[GGA-PBEsol] SnF2 in Fm-3m: unit-cell edge length a = 5.796 Å, mass per unit volume = 5.345 g cm⁻³, average nearest-neighbour interatomic distance = 2.510 Å, average distance from Sn to its 8 nearest neighbors = 2.510 Å; vs experiment: SnF2 (monoclinic, C2/c): density 4.85 g/cm³
[GGA-PBEsol] Sb4SSeTe4, Sn substituting for Sb (site 4 of 4) in a sheet, 1 in 8: unit-cell edge length a = 4.133 Å, lattice parameter b = 7.158 Å, thickness between the outermost atoms = 7.266 Å, mean dopant–neighbour distance over the 6 closest atoms = 3.041 Å, relative change in area per atom = 0.038 %
[GGA-PBEsol] Li in Im-3m: unit-cell edge length a = 3.445 Å, mass per unit volume = 0.564 g cm⁻³, average nearest-neighbour interatomic distance = 2.984 Å, average distance from Li to its 8 nearest neighbors = 2.984 Å; vs experiment: a = 3.51 Å (bcc, higher-temperature allotrope), density 0.534 g/cm³ (at STP)
[GGA-PBE] CuAl2-type Ta2Ni in I4/mcm: unit-cell edge length a = 6.233 Å, c-axis length = 4.860 Å, mass per unit volume = 14.80 g cm⁻³, average nearest-neighbour interatomic distance = 2.571 Å, average distance from Ni to its 10 nearest neighbors = 2.600 Å; vs experiment: a = 6.216, c = 4.872 Å (diffraction)